Calculations on a (101)-oriented film of FePt4Pd (thickness ~11 Å, Co replacing the outermost Pt atoms) with HSE12s yield an E_vac − EF of 4.10 eV.
With PBEsol, we obtain for Co2PdSi2 (P4/mbm) (remark: without LO-TO splitting) a highest optical phonon frequency at Γ of 427 1/cm.
With LDA, we obtain for Zr4SO3H4Br4 (R3m) (remark: doubtful: it includes the strain energy of another functional's geometry) an excess enthalpy over a mechanical mixture of R3m ZrSHBr and R3m ZrOHBr of 13.62 meV/atom.
Calculations on Bi2Te2Se (C2/m) with PET-OMAD-S+D3(BJ) (machine-learned potential) yield a bulk modulus K of 44 GPa. In the lab, Bi2Te2Se (alloy, R-3m) shows a bulk modulus of 38.3 GPa (synchrotron powder diffraction).
With PBEsol, we obtain for Sc substituting for Zr in Zr3O (P6322) (1 in 18) a substitutional energy of -0.10 eV.
With rev-vdW-DF2, we obtain for titanium dichloride (Cm) (remark: doubtful: it relaxed to a cell whose proportions differ from the given one's by over 8%) a conduction-band effective mass of 1.19 m0.
With HSE06, we obtain for BaAgSeF(100) surface (P4/nmm) (8.6 Å thick film) an ionization potential (IP) of 4.22 eV.
Calculations on NiAu2Zn2(001) surface (C2/m) (15.9 Å thick film) with r²SCAN yield an average nearest-neighbor distance ⟨dNN⟩ of 2.538 Å, a film thickness measured between the outermost atomic centers of 13.98 Å and a closest atom–atom distance of 2.457 Å.
Calculations on ordered Ni2Ge0.5Si0.5(100) surface (Pmn21) (3.7 Å thick film) with r²SCAN yield a density of states within about 0.2 eV of the Fermi energy of 0.946 states/eV per atom.
Calculations on a neutral B interstitial in PuOsB4 (Cmmm) (24-atom cell, from the pure elements) with r²SCAN (remark: not the ground state; doubtful: it includes the strain energy of another functional's geometry) yield an E_form of 3.41 eV.
Calculations on the (101) surface of BaSr2Sc2O6 (I4/mmm) (4.0 Å film) with r²SCAN+D3(BJ)-ATM yield a surface formation energy of 0.90 J m⁻².
Calculations on LaNi4Si2(101) surface (I4/mcm) (5.1 Å thick film) with HSE06 yield a calculated energy band gap of 0.00 eV.
Calculations on a neutral Al antisite on the W site (AlW) (site 3 of 4) in NbW4AlN6 (P3m1) (48-atom simulation cell) with PBEsol yield a mean radial displacement of the defect's first coordination shell (positive outward) of -0.128 Å and a max. displacement of host atoms of 0.280 Å.
Calculations on Rb4Hg2O(110) surface (C2/m) (8.2 Å thick film) with r²SCAN yield a surface formation energy of 0.16 J m⁻².
With PBEsol, we obtain for Nb2Pt(101) surface (I4/mcm) (8.0 Å thick film) a surface formation energy of 2.60 J m⁻².
Calculations on Sc4AgZn2Al (R-3m) with HSE06 yield a density of states within about 0.4 eV of the Fermi energy of 0.507 states/eV per atom.